DFT results

Compound & Symmetry & Theory & Cell volume per atom [Å³ per atom] & experimental value \\
\hline
magnesium germanium nitride & P3m1 & DFT (PBEsol) & 12.0 & - \\
hcp elemental lead & P6$_{3}$/mmc & DFT (r2SCAN) & 30.8 & volume 29.31 Å³/atom (diffraction) \\
Ti$_{2}$HfSr$_{3}$O$_{9}$ & P$\bar{3}$m1 & SevenNet-l3i5 (machine-learned potential) & 12.9 & - \\
ordered Mg$_{0.5}$Zn$_{0.5}$O & P4/mmm & PBEsol+D3(BJ) & 9.3 & - \\